Calculated properties

Formula & Space group & System & Method & Remark & Result & lab value \\
\hline
Au2In2Se3S & Pm & - & rVV10 & - & lowest optical phonon at the zone centre (negative if imaginary) 33.88 cm⁻¹ & - \\
Cd3Hg2SSe4 & R3m & - & r2SCAN & - & density 6.351 g/cm³; mean distance to the nearest neighbour 2.628 Å; lattice constant a 4.315 Å; lattice constant c 52.84 Å; mean distance from the Hg site to its 4 nearest neighbours 2.665 Å & - \\
tetragonal HfNbRuZn & I4/mmm & [001]–[110] shear strain: +1.12% & r2SCAN & - & lowest optical phonon at the zone centre (negative if imaginary) 97.08 cm⁻¹ & - \\
monoclinic Pb$_5$Te$_3$SSe & Cm & - & HSE06 & - & theoretical smallest direct gap 1.201 eV & - \\
monoclinic Cd$_4$S$_3$Te & Cm & -0.5% strain applied along the [100] axis & HSEsol+SOC & - & theoretical band gap 1.15 eV & - \\
rhombohedral AgYTe$_2$ & R3m & - & B3LYP & - & theoretical band gap 1.70 eV & - \\
orthorhombic In$_3$GaP$_2$As$_2$ & Amm2 & - & PET-MAD-S 1.6 (machine-learned potential) & - & lowest optical phonon at the zone centre (negative if imaginary) 47.37 cm⁻¹ & - \\
rhombohedral CrSbF$_6$ & R-3 & - & PBEsol+SOC & - & net magnetic moment 0.37 μB/atom & - \\
orthorhombic cobalt phosphosulphide & Pmn2$_1$ & - & revTPSS & - & volume 13.3 Å³/atom & - \\
orthorhombic Cd$_5$S$_2$Se$_2$Te & Imm2 & - & r2SCAN & - & theoretical smallest direct gap 0.922 eV & - \\
orthorhombic Hf$_2$RuN$_3$ & Immm & - & rev-vdW-DF2 & - & density of states within about 0.2 eV of the Fermi level 0.250 states/eV per atom & - \\
trigonal CsKCd$_2$As$_2$ & P-3m1 & - & r2SCAN & without LO-TO splitting & highest zone-center phonon frequency 192 cm-1 & - \\
RbNa2SbO4 & I-42m & - & r²SCAN+D3(BJ) & - & lowest optical phonon at the zone centre (negative if imaginary) 110.5 cm⁻¹; mean electronic relative permittivity 2.734; long-wavelength refractive index (mean over directions) 1.654; birefringence (extraordinary less ordinary index) 0.017 & - \\
SnGe & Cm & - & r2SCAN & - & density 5.782 g/cm³; mean distance to the nearest neighbour 2.672 Å; lattice constant a 7.669 Å; lattice constant b 4.027 Å; lattice constant c 7.999 Å; β of the conventional cell 117.2 ° & - \\
Sn3S5Te & P31m & - & r²SCAN+rVV10 & - & density 4.748 g/cm³; mean distance to the nearest neighbour 2.597 Å; lattice constant a 6.470 Å; lattice constant c 6.213 Å; mean distance from the Sn site to its 6 nearest neighbours 2.637 Å & - \\
rhombohedral Al$_5$N$_2$P$_2$As & R3m & - & vdW-DF3-opt1 & - & density of states within about 0.2 eV of the Fermi level 0.062 states/eV per atom & - \\
InAsO4 & I41/a & on the lattice of BiAsO4 & r2SCAN & - & theoretical smallest direct gap 1.044 eV & - \\
CsNaCrCl6 & P312 & - & LDA+U & - & density of states within about 0.2 eV of the Fermi level 1.466 states/eV per atom; spin polarisation near the Fermi level 64.29 %; largest spin moment on one atom 2.581 μB & - \\
orthorhombic Rb$_2$K$_3$AgO$_2$Te & Pmm2 & - & PBEsol & - & static dielectric constant 7.7 & - \\
trigonal Sn$_2$WS$_5$Se & P3m1 & - & r²SCAN+rVV10 & without LO-TO splitting & highest zone-center phonon frequency 376 cm-1 & - \\
hexagonal Ba$_2$Ag$_6$AlGa$_3$ & P-6m2 & - & PET-OMat-S (machine-learned potential) & - & shear modulus (Hill average) 19.55 GPa; Young's modulus (Hill average) 52.18 GPa; elastic constant C11 70.38 GPa; elastic constant C12 39.81 GPa; elastic constant C13 40.10 GPa; elastic constant C33 96.21 GPa & - \\
hexagonal trilithium phosphide & P6$_3$/mmc & pressure: 6 GPa & LDA & - & volume 12.3 Å³/atom & Li3P (P63/mmc) at ambient pressure: volume 14.63 Å³/atom (167 K, diffraction) \\
In2SnTeO8 & Cmmm & - & HSE06 & - & theoretical smallest direct gap 2.558 eV & - \\
Mg2RhAlIn2 & C2/m & - & PBEsol & - & density of states within about 0.4 eV of the Fermi level 0.370 states/eV per atom; shear modulus (Hill average) 32.65 GPa; Young's modulus (Hill average) 86.24 GPa; highest zone-centre vibration of the computed cell 354.1 cm⁻¹; Poisson's ratio (Hill average) 0.321; longitudinal speed of sound in a polycrystal 4.601 km/s & - \\